DFT results

formula  symmetry  case  theory  calculated minimum vertical band gap [eV]  observed
orthorhombic SiGe  No. 44  -  B3PW91  1.187  -
monoclinic MgZn$_{3}$O$_{4}$  No. 6  under an applied pressure of 2 GPa  PBEsol  1.205  MgZn3O4 (alloy, P63mc): band gap 3.83 eV (film, optical absorption)
NaSbSeTe  -  2D sheet, uniaxially strained by -2.4% along a shortest lattice vector  HSEsol  0.431  -
Al4Te2SeS  P3m1  on the lattice of Ga4Te2SeS  GW (G0W0@PBE)  1.693  -
Ag2TeO3  C2/m  -  HSE06@PBE  2.394  -
orthorhombic LuTaO$_{4}$  No. 65  -  HSE06  4.262  -
anatase TiO$_{2}$  No. 141  -  optB88-vdW  2.390  smallest direct gap 3.5 eV (anatase)
tetragonal ZrSi$_{4}$C$_{5}$  No. 82  -  HSE06@PBE  2.732  -
trigonal MgCdZn$_{2}$O$_{4}$  No. 156  -  PBE  0.545  -
GaSbSe$_{2}$Te  -  2D sheet  HSE06@PBE  1.267  -
trigonal In$_{2}$PAs  No. 156  -  HSE03  0.477  -
tetragonal Al$_{4}$P$_{2}$AsSb  No. 111  -  GW (G0W0@PBE)  1.131  -
trigonal HgO  No. 154  (0001) plane strained biaxially by +1.5%  r2SCAN+rVV10  1.594  -
cubic CdS  No. 216  -  PBEsol  1.012  band gap 2.4 eV (zincblende, 300 K, direct)
monoclinic NaAlMo$_{2}$O$_{8}$  No. 3  -  HSE06@PBE  4.204  NaAlMo2O8 (monoclinic, C2/c): optical gap 4.5 eV (ceramic, diffuse reflectance)
half-Heusler TaFeSb  No. 216  (001) plane strained biaxially by +0.5%  GW (G0W0@PBE)  1.028  -
B2NAs  P-6m2  on the lattice of B2NP  LDA  0.169  -
tetragonal YTaO$_{4}$  No. 115  -  GW (G0W0@PBE)  4.202  YTaO4 (C2/c): band gap 5.0 eV (transmittance)
monoclinic Cs$_{2}$SnPbCl$_{3}$Br$_{3}$  No. 6  under an applied pressure of 3 GPa  LDA  1.148  -
tetragonal CuZn$_{2}$ScS$_{4}$  No. 121  -  PBEsol  1.939  -
ZrSnS$_{2}$Se$_{2}$  -  2D sheet, uniaxially strained by -2% along a shortest lattice vector  HSE03  1.240  -
tetragonal PbTiO$_{3}$  -  -  PBEsol+U  2.681  -
O3-NaScO2  R-3m  +3% biaxial strain in the (0001) plane, other dimensions held  GW (G0W0@PBEsol)  6.451  -
cubic diamond (C)  -  -  PBE  5.719  smallest direct gap 7.4 eV (diamond, 298 K)
monoclinic Mg$_{2}$LaTaO$_{6}$  No. 12  -  HSE06@PBE  4.922  -
SnSe$_{2}$  -  2D sheet, in the SnS$_{2}$ lattice  HSEsol  1.806  -
open-framework Si (Si24)  -  -  HSE06  1.144  smallest direct gap 1.39 eV (powder, optical absorption edge)
trigonal Li$_{2}$CuCl$_{3}$  No. 164  under an applied pressure of 3 GPa  PW91  2.637  -
tetragonal ZrO$_{2}$  No. 137  (001) plane strained biaxially by +1%  r2SCAN  4.573  ZrO2 (tetragonal, P42/nmc): smallest direct gap 5.87 eV (film, nanostructure, 5 nm layers in Al2O3 nanolaminate, Al2O3 absorption subtracted, optical transmission and reflection)
TiSSe  -  2D sheet, in-plane ε$_{xx}$ = ε$_{yy}$ = +2%  GFN1-xTB (tight binding)  0.183  -
rhombohedral HfGeSi$_{4}$N$_{8}$  No. 160  (10$\bar{1}$0) plane strained biaxially by -1%  PBE0@PBE  3.558  -
cubic LiCuS  No. 216  -  GW (G0W0@PBE)  1.478  -